First-principles data

Calculations on monoclinic Ba4SbAs3O14 in C2/m with SevenNet-l3i5 (machine-learned potential) (remark: doubtful: the cell and its end members may not have kept one structure) yield an energy of mixing from Ba2Sb2O7 and Ba2As2O7 in the Imma structure of -11.41 meV/atom.
Experiment gives CuInSe2 (I-42d) a formation enthalpy of -200 kJ/mol. With PBEsol, we obtain for tetragonal copper indium diselenide in I-42m a formation energy of -0.31 eV per atom.
Calculations on CoNiAg4 in P4/mmm with r2SCAN yield a density of 10.03 g/cm³, a mean distance to the nearest neighbour of 2.700 Å, a lattice constant a of 2.783 Å, a lattice constant c of 11.74 Å and a mean distance from the Ag site to its 12 nearest neighbours of 2.805 Å.
With r2SCAN, we obtain for orthorhombic dipotassium diselenide in Immm a volume of 37.0 Å³ per atom.
With PBEsol, we obtain for Lu2NS in P63/mmc a volume of 15.8 Å³ per atom.
Calculations on tetragonal Au2Sr4N in I4/mmm with r2SCAN+SOC yield a volume of 29.3 Å³ per atom.
With PBEsol, we obtain for orthorhombic HgAuCsTe2 in Cmme a mean electron effective mass of 0.38 electron masses.
With SCAN, we obtain for monoclinic KCsC8N6 in Cm a theoretical band gap of 4.25 eV.
Calculations on trigonal ordered Ga0.5Al0.5N in P3m1 (at 12 gigapascals) with PBEsol yield a lattice constant a of 3.090 Å, a lattice constant c of 5.000 Å, a density of 5.008 g/cm³, a mean distance to the nearest neighbour of 1.874 Å, a shortest distance from Al to its first shell of neighbours of 1.864 Å and a longest distance from Al to its first shell of neighbours of 1.871 Å.
Calculations on orthorhombic AgScSrS3 in Cmcm with MACE-MPA-0+D3(BJ) (machine-learned potential) yield a lowest optical phonon at the zone centre (negative if imaginary) of 49.62 cm⁻¹.
With PBEsol, we obtain for monoclinic PbNb10Si in C2/m a lowest optical phonon at the zone centre (negative if imaginary) of 48.11 cm⁻¹.
Measurements on ScF3 (Pm-3m) find a highest zone-centre phonon of 520 cm⁻¹ (powder, infrared absorption band). Calculations on cubic scandium fluoride in Pm-3m with r2SCAN (remark: without LO-TO splitting) yield a highest zone-center phonon frequency of 468 cm⁻¹.